DFT results

Calculations on the (110) facet of cadmium carbodiimide (CdCN2) (space group I-42d) (thickness t = 3.4 Å) with HSE06 yield an electron affinity (EA) of 2.4 eV.
Experimentally, Li2S (Fm-3m) has a volume of 15.62 Å³/atom (diffraction). Calculations on dilithium sulfide (Li2S) (space group P63/mmc) with LDA yield a volume of 15 Å³ per atom.
With PBEsol, we obtain for a (100) film of Ta3Mo (thickness ≈ 9 Å, indexed as {110} in the underlying cubic cell) a WF of 4.7 eV.
Calculations on a neutral In-on-Al antisite (site 2 of 2) in ScIn2Al2N5 (space group Cm) (30-atom cell) with M06 yield a calculated widest DOS gap near the Fermi level EF of 3.638 eV and a calculated energy separation between the highest filled and lowest empty states of 3.638 eV.